Simulation summary

## AgTlTe (Pnma), (010) surface, 9.9 Å film
r2SCAN results
calculated smallest direct gap: 1.530 eV

## TiO2 (Pnma), (010) surface, 7.5 Å film
PBE results
calculated smallest direct gap: 3.286 eV
observed: bulk TiO2 (anatase, I41/amd): smallest direct gap = 3.5 eV

## ordered Mg$_{0.5}$Zn$_{0.5}$O (010) (C2/m), film 4.5 angstroms in thickness
r2SCAN+D3(BJ) results
calculated smallest direct gap: 0.669 eV
observed: Mg0.5Zn0.5O (alloy, P63mc): band gap = 4.5 eV (film)

## InGa$_2$P$_2$As (100) (Imm2), film 4.0 angstroms in thickness
BLYP results
calculated smallest direct gap: 1.918 eV

## Cd2ZnTe3 (P3m1), (11-20) surface, 6.9 Å film
HSE06@PBE results
calculated smallest direct gap: 2.208 eV

## MoSSe (Cm)
rev-vdW-DF2 results
calculated smallest direct gap: 1.326 eV

## bismuth selenoiodide (BiSeI) (Pnma), (010) facet, film 4.2 angstroms in thickness
HSE06@PBE results
calculated smallest direct gap: 2.882 eV
observed: BiSeI (Pnma): smallest direct gap = 1.39 eV (film, room-temperature photoluminescence peak)

## ordered InSe$_{0.5}$S$_{0.5}$ (P3m1)
HSE06 results
calculated smallest direct gap: 1.326 eV

## ordered Ge$_{0.4}$Si$_{0.6}$ (110) (C2/m), slab thickness 7.7 Å, H-passivated
PBEsol results
calculated smallest direct gap: 1.544 eV

## ordered CaGeSe$_{1.5}$Te$_{1.5}$ (010) (Cm), film 9.6 angstroms in thickness
PW91 results
calculated smallest direct gap: 0.881 eV

## zinc blende beryllium telluride (110), film 11.9 angstroms in thickness
HSE06 results
calculated smallest direct gap: 2.906 eV
observed: bulk BeTe (F-43m): smallest direct gap = 4.1 eV (298 K)

## ordered InP$_{0.6}$Sb$_{0.4}$ (11-20) (R3m), film 8.7 angstroms in thickness
PBE0 results
calculated smallest direct gap: 2.200 eV

## bismuth(III) telluride (Bi$_2$Te$_3$) (R-3m)
HSEsol results
calculated smallest direct gap: 0.548 eV
observed: smallest direct gap = 0.18 eV

## InGaS2 (P-3m1), sheet, 1 layer
HSEsol results
calculated smallest direct gap: 3.002 eV

## thallous oxide (Tl$_2$O) (R-3m), two-dimensional (2D) nanosheet, thickness of 2 layers
PBEsol+D3(BJ) results
calculated smallest direct gap: 0.913 eV

## ordered GeS$_{0.5}$Te$_{0.5}$ (010) (Cm), film 6.0 angstroms in thickness
HSE06@PBE results
calculated smallest direct gap: 1.073 eV

## P-gold monobromide, two-dimensional (2D) nanosheet, thickness of 2 layers
PBE+D3 results
calculated smallest direct gap: 1.877 eV

## ScCuS$_2$ (11-20) (P3m1), film 7.5 angstroms in thickness
PW91 results
calculated smallest direct gap: 1.459 eV
observed: bulk ScCuS2 (P3m1): smallest direct gap = 2.3 eV (optical absorption)

## PbSnO3 (Cmcm)
PBEsol0 results
calculated smallest direct gap: 3.954 eV
observed: PbSnO3 (Fd-3m): band gap = 2.8 eV (powder, UV-vis diffuse reflectance)

## Al$_2$CS (11-20) (R3m), film 5.2 angstroms in thickness
PBE0@PBE results
remark: doubtful: the step to a band edge, which was taken from another method's bands, may not hold here
calculated smallest direct gap: 1.557 eV

## zinc blende Si$_{0.5}$Ge$_{0.5}$ (110) (F-43m), slab thickness 9.8 Å, H-passivated
r2SCAN results
calculated smallest direct gap: 1.320 eV

## LaYSc$_2$O$_6$ (010) (Cm), film 6.8 angstroms in thickness
LDA results
calculated smallest direct gap: 2.760 eV

## HfZrO4 (Pc)
LDA results
calculated smallest direct gap: 4.212 eV

## BaScO$_2$I (100) (Cmcm), film 6.0 angstroms in thickness
PBEsol results
calculated smallest direct gap: 2.378 eV